Computed values

Task: estimate the DFT (PBEsol) result for a lithium dopant on a copper site in Cu1 Pt7 (space group Fm-3m) (substituted fraction x = 1/4).
Answer: DOS near EF (about ±0.4 eV) 1.106 states/eV per atom

Q: What does GFN1-xTB (tight binding) give for neutral antisite germanium on the tin sublattice in C1 Ge3 Si3 Sn1 (space group Pmm2) (periodic cell with 32 atoms)?
A: The DOS near EF (about ±0.4 eV) is 0.131 states/eV per atom.

Q: What does hybrid DFT (HSE06) give for L10 NiPt (space group P4/mmm)?
A: The DOS near EF (about ±0.4 eV) is 0.344 states/eV per atom, the spin polarisation in the vicinity of the Fermi level is -36.73 % and the largest atomic spin magnetic moment is 1.261 μ_B.
Measurements on Ni0.5Pt0.5 (alloy, Fm-3m) find an ordered moment of 0.28 μB (for Ni, magnetic diffuse neutron scattering).

Q: What does DFT-LDA give for a neutral silver-site vacancy (site 6 of 6) in Ag11 Cu1 Sb1 Sn3 (space group Pmm2) (periodic cell with 32 atoms)?
A: The DOS near EF (about ±0.4 eV) is 0.284 states/eV per atom.